Q: What does rigid-ion Morse (force field) give for alpha-quartz silica?
A: The V/N is 12.7 A^3/atom.
In experiments on SiO2 (P3221), the volume is 13.03 Å³/atom (diffraction).

Q: What does revPBE give for an ultrathin sheet of MoSSe?
A: The lowest q = 0 optical phonon frequency ν_opt (minus sign if imaginary) is 118.3 1/cm.

Q: What does DFT-r2SCAN give for cubic rubidium cadmium fluoride (space group Pm-3m)?
A: The V/N is 17.2 A^3/atom.

Q: What does DFT-PBE give for hexagonal tungsten mononitride (space group P6_3mc) (biaxial ε_∥ = -2.4%, (0001) plane)?
A: The average DOS within approximately ±0.2 eV of the Fermi level is 0.639 states/eV per atom, the mean magnitude of the group velocity on the Fermi surface is 4.146 10⁵ m/s, the strain energy per atom is 20.44 meV per atom and the mean in-plane stress σ_∥ (positive = tensile) is -11.93 GPa.